Calculated properties

Formula & Symmetry & Case & Functional & Remark & Result & experiment \\
\hline
tetragonal ordered Sc0.5In0.5N & P4/mmm & - & DFT-PBEsol & without LO-TO splitting & top zone-centre optical mode 507 cm⁻¹ & - \\
Mg1 O1 & - & -1.6% uniaxial strain along [001] & LAK & - & cell volume per atom 9 Å³ per atom & unstrained Mg1 O1 (Fm-3m): volume = 9.34 Å³/atom (diffraction) \\
tetragonal Ga1 In2 P3 & I-4m2 & - & PET-OMAD-S (machine-learned potential) & - & C44 44.74 GPa; Poisson's ratio ν_H in the Hill approximation 0.287; empirically estimated Vickers hardness 5.165 GPa; polycrystalline longitudinal sound velocity 4.988 km/s; v_t (polycrystal) 2.725 km/s; Debye temperature derived from elastic moduli 315.6 K & - \\
Ga1 Sb1 & - & +1% biaxial strain in the (001) plane & DFT-PBEsol & - & v_t (polycrystal) 2.364 km/s; Debye temperature derived from elastic moduli 254.6 K & Ga1 Sb1 (F-43m): Debye temperature = 269 K (from the low-temperature elastic constants, on a single crystal); unstrained Ga1 Sb1 (F-43m): transverse speed of sound = 2.52 km/s \\
cubic Cd3 O4 Sr1 & Pm-3m & - & PBE+D3(BJ) & doubtful & N(E) within ~0.4 eV of E_F 0.038 states/eV per atom & - \\
B2 ScRu & - & - & PBEsol+SOC & - & N(E) within ~0.2 eV of E_F 0.921 states/eV per atom; Fermi velocity averaged over the Fermi surface 5.134 10⁵ m/s & - \\
rock-salt MgSe & - & at 6 GPa & PBEsol on HSE06 bands with spin–orbit coupling & - & 300 K electron mobility averaged over x, y and z 191.8 cm²/(V s); isotropically averaged hole mobility (T = 300 K) 36.25 cm²/(V s) & - \\
hexagonal Te1 Y1 & P-6m2 & - & PET-OMat-S (machine-learned potential) & - & softest optical mode frequency at q = 0 (negative if unstable) 150.1 cm⁻¹ & - \\
tetragonal Ag1 Cu1 Ti2 & P4/mmm & - & PET-OMAD-S (machine-learned potential) & - & G_VRH 36.12 GPa; Young's modulus (Voigt–Reuss–Hill average) 98.52 GPa; C11 142.1 GPa; C12 106.0 GPa; C13 105.9 GPa; C33 171.8 GPa & - \\
tetragonal N1 Nb1 Ru1 & P4/nmm & - & PET-OMat-S (machine-learned potential) & - & bulk elastic modulus 274 GPa & - \\
Ga2AlBN4 & P-42m & +0.75% biaxial strain in the (001) plane & DFT-PBEsol & - & cell volume per atom 10 Å³ per atom & - \\
antifluorite Na2Se & - & -1.5% uniaxial strain along [001] & DFT-PBEsol & - & cell volume per atom 26 Å³ per atom & unstrained Na2Se (Fm-3m): volume = 26.31 Å³/atom (diffraction) \\
C15 TaV2 & Fd-3m & +3% biaxial strain in the (001) plane & PW91 & - & N(E) within ~0.2 eV of E_F 1.240 states/eV per atom; energy difference ΔE with respect to the unstrained lattice 17.69 meV per atom; mean biaxial stress (tension positive) 6.429 GPa & - \\
bcc Rb & - & +0.8% biaxial strain in the (001) plane & PBE+SOC & - & N(E) within ~0.2 eV of E_F 0.758 states/eV per atom; Fermi velocity averaged over the Fermi surface 8.128 10⁵ m/s; polarization-averaged intraband plasma energy 4.330 eV; unscreened plasma energy in the basal plane 4.330 eV; bare c-axis plasma frequency ω_p,c 4.329 eV; ρ_0λ averaged over transport directions 22.42 10⁻¹⁶ Ω m² & unstrained Rb (Im-3m): plasma energy = 3.65 eV (from optical plasma edge, core polarisation neglected) \\
hexagonal Ag1 Ba1 Bi1 & P6_3/mmc & - & optB88-vdW & - & cell volume per atom 35 Å³ per atom & volume = 32.17 Å³/atom (293 K, diffraction) \\
trigonal C3 Nb1 Ta2 & P-3m1 & - & DFT-PBEsol & - & (ρλ)_ab 7.309 10⁻¹⁶ Ω m²; ρ_0λ along c 7.672 10⁻¹⁶ Ω m²; Poisson's ratio ν_H in the Hill approximation 0.224; polycrystalline longitudinal sound velocity 7.187 km/s; v_t (polycrystal) 4.289 km/s; Debye temperature derived from elastic moduli 636.1 K & - \\